{"formula": "CdZn7S6Te2", "sg": "P3m1", "xc": "HSE06@PBE", "computed energy gap [eV]": 0.97}
{"formula": "PbSi₂C₃", "sg": "Imm2", "case": "ε_[010] = +1.6%, uniaxial", "xc": "PBEsol+D3(BJ)", "remark": "doubtful", "directional harmonic mean hole mass ⟨1/m_h*⟩⁻¹ [m_0]": 0.876}
{"formula": "KRbGeF₆", "sg": "P3m1", "xc": "vdW-DF", "volume [Å³ per atom]": 16.3}
{"formula": "lithium zinc antimonide (LiZnSb)", "sg": "P4/nmm", "case": "(100) plane strained biaxially by +1%", "xc": "r2SCAN meta-GGA", "cell parameter along the c axis [angstrom]": 6.909, "volumetric mass density [g/cm3]": 5.063, "⟨d_NN⟩ [angstrom]": 2.785, "shortest bond length from Sb to its first coordination sphere [angstrom]": 2.741, "maximum first-shell bond length around antimony [angstrom]": 3.093, "expt.": "unstrained LiZnSb (GaGeLi type, P63mc): density 5.222 g/cm³"}
{"formula": "ZrSi", "sg": "P63/mmc", "xc": "DFT (PBEsol)", "volumetric mass density [g/cm3]": 4.140, "⟨d_NN⟩ [angstrom]": 2.625, "a [angstrom]": 4.588, "cell parameter along the c axis [angstrom]": 5.250, "minimum Zr–neighbor distance d_min [angstrom]": 2.625, "expt.": "ZrSi (Pnma): density 5.6 g/cm³"}
{"formula": "zirconium nitride chloride (ZrNCl)", "sg": "R3̄m", "case": "3 GPa", "xc": "PBE+D3(BJ)", "lowest ω_opt(Γ) (< 0 if imaginary) [cm-1]": 130.9, "mean clamped-ion dielectric constant": 5.919, "n_avg (long-wavelength limit, mean over directions)": 2.433, "refractive index difference n_e − n_o": -0.404, "expt.": "ZrNCl (R-3m) at ambient pressure: electronic permittivity 5 (in the basal plane, optical reflectivity)"}
{"formula": "cubic rubidium selenide", "case": "+2.4% (110) biaxial strain, out-of-plane dimension fixed", "xc": "DFT (PBE)", "lowest ω_opt(Γ) (< 0 if imaginary) [cm-1]": 68.92, "mean clamped-ion dielectric constant": 3.327, "n_avg (long-wavelength limit, mean over directions)": 1.824}
{"formula": "GaScO₃", "sg": "Pm3̄m", "xc": "r2SCAN meta-GGA", "formation energy from the elements [eV atom⁻¹]": -2.34}